{"formula": "CaAl2Si2-type BaCd2As2", "lab value": "band gap = 0.73 eV (powder, photoluminescence)", "xc": "PBEsol", "remark": "doubtful: the gap is so narrow that the bands may be crossed or inverted", "computed smallest valence-to-conduction band gap at the same k-point [eV]": 0.034}
{"formula": "rock-salt ScN", "lab value": "smallest direct gap = 2.1 eV (rock-salt)", "xc": "PBE0", "remark": "doubtful: the step to a band edge, which was taken from another method's bands, may not hold here", "computed smallest valence-to-conduction band gap at the same k-point [eV]": 2.680}